First-principles data

* IrGe (F-43m, #216): vdW-DF2 cell volume per atom 23.0 Å³/atom; vs measured: IrGe (Pnma): volume = 15.37 Å³/atom (diffraction)
* CsReF6 (R-3, #148): GGA-PBEsol unit-cell parameter a 8.018 Å, unit-cell parameter c 8.005 Å, D_calc 4.841 g/cm^3, average nearest-neighbor distance ⟨dNN⟩ 2.044 Å; vs measured: a = 7.853, c = 8.14 Å (diffraction)
* CaGaPb (P6_3/mmc, #194): optB88-vdW DOS within ~0.4 eV of EF 0.168 states/eV per atom
* Zr4CuIn3 (P4/mmm, #123), cell parameters taken from Zr4AuIn3: GGA-PBEsol compression modulus 95 GPa
* KLaHf2O6 (P4/mmm), on the lattice of KLaTi2O6: r²SCAN compression modulus 316 GPa
* MoCu3 (Pm-3n, #223): r²SCAN D_calc 8.893 g/cm^3, average nearest-neighbor distance ⟨dNN⟩ 2.444 Å, unit-cell parameter a 4.748 Å, minimum nearest-neighbour distance for Mo 2.654 Å
* InAlPAs (P3m1, #156): GGA-PBEsol cell volume per atom 24.0 Å³/atom
* NbSi7C3Ge5 (R3m, #160): GFN1-xTB (tight binding) DOS within ~0.4 eV of EF 0.463 states/eV per atom
* C16Co3CrNO14 (P2_1/m, #11), at a pressure of 4 GPa: rVV10 theoretical minimum direct energy gap 1.500 eV
* InGaAlSb3 (P3m1, #156): r²SCAN formation enthalpy -0.22 eV/atom
* Sr2Nb2O7 (Cmc21), -0.8% uniaxial strain along [001]: GGA-PBEsol effective mass of electrons 0.86 mₑ
* Ca3LaPd4 (P4/mmm): PBEsol+SOC DOS within ~0.2 eV of EF 0.359 states/eV per atom
* La2Pt4GaAl3 (P-4m2, #115): PET-OMat-S (machine-learned potential) formation enthalpy -1.09 eV/atom
* Nb5V2 (I4/mmm): PET-OMat-S (machine-learned potential) formation enthalpy 0.05 eV/atom
* TlErS2 (P6_3/mmc, #194): HSE magnetization M 0.74 μB per atom
* Ge2Bi2S5 (P-3m1, #164), +1.2% equibiaxial strain in (0001): r2SCAN+rVV10 median energy of optical transitions 2.895 eV, strain energy 2.178 meV per atom, average of the two in-plane principal stresses (tension taken as positive) 1.326 GPa
* Pb3GeO (Pm-3m): MACE-MPA-0 (machine-learned potential) (remark: without LO-TO splitting) highest phonon wavenumber at q = 0 (without LO–TO splitting) 97 1/cm
* BaCuZnGe2 (I-4m2, #119): GGA-PBEsol cell volume per atom 20.0 Å³/atom
* chalcopyrite copper aluminium diselenide: GGA-PBEsol unit-cell parameter a 5.554 Å, unit-cell parameter c 11.03 Å, D_calc 4.852 g/cm^3, average nearest-neighbor distance ⟨dNN⟩ 2.395 Å; vs measured: a = 5.617, c = 10.92 Å (chalcopyrite, 298 K), density = 4.7 g/cm³ (chalcopyrite)
* alpha-cristobalite silicon dioxide (P4_12_12, #92): GGA-PBEsol effective mass of electrons 0.55 mₑ; vs measured: SiO2 (amorphous): electron mass = 0.5 m_e (film, tunnelling effective mass, thermally grown thin oxide, Fowler-Nordheim tunnelling)
* Mg6OsS6O2 (I4/mmm, #139): GGA-PBEsol formation enthalpy -1.30 eV/atom
* CuBSSe (Cc), at 12 GPa: HSE cell volume per atom 14.1 Å³/atom
* MgHgZn2TeSe3 (Cm, #8): HSE min. Mg–1NN distance 2.567 Å, maximum distance from Mg to its first-shell neighbors 2.761 Å
* Y5InN6 (P2/m): PET-MAD-S 1.6 (machine-learned potential) formation enthalpy -1.67 eV/atom
* Nb3VN5 (Cm, #8): r²SCAN DOS within ~0.2 eV of EF 0.299 states/eV per atom
* BaSrO4 (C2/m): GGA-PBEsol (remark: doubtful) effective mass of electrons 0.66 mₑ
* CoSnBiSb (Pm, #6): DFT-LDA DOS within ~0.2 eV of EF 1.012 states/eV per atom, spin polarization ratio near the Fermi energy -24.67 %, maximum local spin moment 0.795 Bohr magnetons
* Ti3Co2Al3 (P-62m, #189): EAM (force field) (remark: doubtful: it relaxed to a cell whose proportions differ from the given one's by over 8%) elastic stiffness constant C44 39.53 GPa, VRH Poisson's ratio 0.349, isotropic aggregate VP 5.300 km/s, polycrystalline transverse sound velocity 2.550 km/s, Debye temperature from elastic constants 336.6 K
* MgCo2AsP (Cm, #8): DFT-LDA (remark: doubtful: it includes the strain energy of another functional's geometry) energy difference ΔE with respect to the I4mm ordered configuration -7.423 meV per atom
* Co5CuAl4 (P4/mmm, #123), at a pressure of 2.5 GPa: PBEsol+SOC DOS within ~0.2 eV of EF 0.691 states/eV per atom, maximum local spin moment 0.408 Bohr magnetons, max. abs. orbital moment on a single atom 0.021 Bohr magnetons
* SrMg4Ge3 (P4/mmm, #123): r²SCAN formation enthalpy -0.46 eV/atom
* Y4Rh3Pt (P4/mmm, #123): PBEsol+DMFT largest screened d-shell local moment in the paramagnetic phase 0.067 Bohr magnetons, largest equal-time local magnetic moment of any d shell 1.179 Bohr magnetons, m*/m_band 1.062